Computed values

Compound, Space group, System, Functional, Remark, Result, lab value
C16H6S6, C2/c, at 6 GPa, r²SCAN+D3(BJ), -, V/N 10 Å³ per atom, "C16H6S6 (C2/c) at ambient pressure: volume 12.73 Å³/atom (160 K, diffraction)"
La2Ni3ZnSb4, P-4m2, -, r2SCAN, doubtful: it includes the strain energy of another functional's geometry, ΔH_f -0.7 eV per atom, -
PdPt9Mg2, P4/mmm, -, rev-vdW-DF2, -, average DOS within approximately ±0.4 eV of the Fermi level 0.893 states/eV per atom, -
NaKCsAs, P-3m1, on the lattice of CsKNaP, SevenNet-l3i5 (machine-learned potential), -, "elastic modulus C44 10.24 GPa; isotropic Poisson ratio (VRH) 0.292; speed of sound (longitudinal, polycrystalline) 3.235 km s⁻¹; polycrystalline transverse sound velocity 1.754 km s⁻¹; θ_D^el 178.2 K", -
RhMnSi2, P21, on the lattice of MnCoSi2, PBEsol, -, theoretical E_gap 0.0 eV, -
CoLiCs2C6N6, Fm-3m, -, WC, -, hole conductivity effective mass (directional harmonic mean) 4.208 m0, -
Mg2SiS4, P-3m1, -, AM05, -, theoretical lowest direct bandgap 2.222 eV, -
CoFe5, Amm2, -, MEAM (force field), -, V/N 12 Å³ per atom, -